{"compound": "WAsBr", "system": "sheet, -1% biaxial strain in its plane", "method": "PW91", "D(E) averaged from about 0.2 eV below to about 0.2 eV above EF [states/eV per atom]": 0.214}
{"compound": "WGeSi", "space_group": "#8", "method": "rSCAN", "D(E) averaged from about 0.2 eV below to about 0.2 eV above EF [states/eV per atom]": 0.104}
{"compound": "TaWC2", "space_group": "#123", "system": "+3.6% biaxial strain parallel to (100)", "method": "rev-vdW-DF2", "D(E) averaged from about 0.2 eV below to about 0.2 eV above EF [states/eV per atom]": 0.454, "⟨vF⟩ [10⁵ m/s]": 7.311}
{"compound": "HfPtSi2", "space_group": "#31", "method": "RPBE", "D(E) averaged from about 0.2 eV below to about 0.2 eV above EF [states/eV per atom]": 0.302}
{"compound": "Ba2FeTaO6", "space_group": "#123", "method": "r2SCAN", "remark": "not the ground state", "D(E) averaged from about 0.2 eV below to about 0.2 eV above EF [states/eV per atom]": 0.152, "spin polarization near EF [%]": -70.88, "maximum atom-resolved spin moment [Bohr magnetons]": 3.988}
{"compound": "Hf2SiC3", "space_group": "#8", "system": "fixed Ge2SiC3 cell", "method": "PBEsol", "D(E) averaged from about 0.2 eV below to about 0.2 eV above EF [states/eV per atom]": 0.557}
{"compound": "TiPtSi2", "space_group": "#31", "system": "+1% biaxial strain parallel to (001)", "method": "PBE", "D(E) averaged from about 0.2 eV below to about 0.2 eV above EF [states/eV per atom]": 0.382, "E(ε) − E(0) [meV/atom]": 2.280, "⟨σ∥⟩ (tension positive) [GPa]": 2.439}
{"compound": "MnCo3", "space_group": "Pm-3m", "method": "r2SCAN", "D(E) averaged from about 0.2 eV below to about 0.2 eV above EF [states/eV per atom]": 0.753, "⟨vF⟩ [10⁵ m/s]": 3.261, "spin polarization near EF [%]": -58.70, "maximum atom-resolved spin moment [Bohr magnetons]": 3.506, "experimental value": "Co0.75Mn0.25 (alloy, Fm-3m): ordered moment = 0.6 μB (for Co, average moment)"}
{"compound": "In6WSSe4", "system": "2D form", "method": "LDA", "D(E) averaged from about 0.2 eV below to about 0.2 eV above EF [states/eV per atom]": 0.460}
{"compound": "Nb4AlN5", "space_group": "#12", "method": "r2SCAN", "D(E) averaged from about 0.2 eV below to about 0.2 eV above EF [states/eV per atom]": 0.293}
{"compound": "TaWMo2", "space_group": "#10", "system": "+2% biaxial strain parallel to (001)", "method": "r2SCAN", "D(E) averaged from about 0.2 eV below to about 0.2 eV above EF [states/eV per atom]": 0.401, "⟨vF⟩ [10⁵ m/s]": 7.385}
{"compound": "CrMnTe2", "space_group": "R3m", "method": "PBEsol", "D(E) averaged from about 0.2 eV below to about 0.2 eV above EF [states/eV per atom]": 0.494, "⟨vF⟩ [10⁵ m/s]": 3.519, "maximum atom-resolved spin moment [Bohr magnetons]": 4.289}
{"compound": "ZrTi2N3", "space_group": "Immm", "system": "-2% biaxial strain in the (001) plane", "method": "r2SCAN+rVV10", "D(E) averaged from about 0.2 eV below to about 0.2 eV above EF [states/eV per atom]": 0.402}
{"compound": "Cr2CGe MAX phase", "space_group": "#194", "method": "rSCAN", "D(E) averaged from about 0.2 eV below to about 0.2 eV above EF [states/eV per atom]": 0.910}
{"compound": "TaWS2Se2", "space_group": "#156", "method": "LDA", "D(E) averaged from about 0.2 eV below to about 0.2 eV above EF [states/eV per atom]": 0.429}
{"compound": "InPbSi", "space_group": "#194", "system": "1 GPa", "method": "LDA", "D(E) averaged from about 0.2 eV below to about 0.2 eV above EF [states/eV per atom]": 0.394}